Formula	Symmetry	System	measured	Method	Volume per atom [Å^3/atom]
rock-salt HfN	-	+0.8% uniaxial strain along [110]	unstrained HfN (Fm-3m): volume = 11.53 Å³/atom (diffraction)	PET-OMat-S (machine-learned potential)	12
Ga₃As₂Sb	I4̄m2, #119	-	-	GGA-PBEsol	25
B₂NP	Cm, #8	+0.75% uniaxial strain along [010]	-	GFN1-xTB (tight binding)	10
TiP-type ZrAs	-	+1.2% biaxial strain in the (0001) plane	unstrained ZrAs (P63/mmc): volume = 20.16 Å³/atom (diffraction)	GGA-PBEsol	20
Al₃P₂Sb	P3m1, #156	-	-	DFT-LDA	23
B2 ZrRu	Pm-3m	-	volume = 17.21 Å³/atom (diffraction)	r2SCAN meta-GGA	17
rock-salt CaS	Fm-3m	-	volume = 23.03 Å³/atom (diffraction)	GGA-PBE	23
B2 CoAl	-	-1.5% biaxial strain in the (001) plane	-	GGA-PBEsol	11
cubic TiC	-	-	volume = 10.13 Å³/atom (diffraction)	PET-OMAD-S (machine-learned potential)	10
hexagonal K₃Sb	-	-	volume = 42.02 Å³/atom (diffraction)	PET-OMAD-S (machine-learned potential)	42
MgZnSSe	P3m1, #156	at 1.5 GPa	-	PET-MAD-S 1.6+D3(BJ) (machine-learned potential)	22
cubic NbC	-	-	volume = 11.16 Å³/atom (diffraction)	PET-MAD-S 1.6 (machine-learned potential)	11
HfTaC	R3m, #160	-	-	PET-OMAD-S (machine-learned potential)	15
CaCu₂	I4/mmm, #139	-	-	GGA-PBE	19
PdTi	P4/mmm, #123	-	PdTi (Pm-3m): volume = 16.08 Å³/atom (diffraction)	SevenNet-0 (machine-learned potential)	16
fcc Ir	-	at 5 GPa	Ir (Fm-3m) at ambient pressure: volume = 14.15 Å³/atom (diffraction)	optB88-vdW	14
Ga₂PAs	R3̄m, #166	-	-	GFN1-xTB (tight binding)	19
LuAuSn	F4̄3m, #216	-	volume = 23.58 Å³/atom (diffraction)	GGA-PBEsol	24
α-LiAlO₂	-	+0.8% biaxial strain in the (11-20) plane	unstrained LiAlO2 (P41212): volume = 10.43 Å³/atom (345 K, diffraction)	r2SCAN meta-GGA	8
NbAsP	Cm, #8	-	-	GGA-PBEsol	17
ZrGeO4	I41/a	-	volume = 10.41 Å³/atom (diffraction)	rigid-ion Morse (force field)	11
RhGa₃	Pm3̄m, #221	-	RhGa3 (Cmc21): volume = 15.56 Å³/atom (diffraction)	optB88-vdW	15
rutile GeO₂	P4₂/mnm, #136	-	volume = 9.20 Å³/atom (diffraction)	GGA-PBE	10
cubic GaAs	-	-1.2% uniaxial strain along [110]	unstrained GaAs (F-43m): volume = 22.59 Å³/atom (diffraction)	GFN1-xTB (tight binding)	24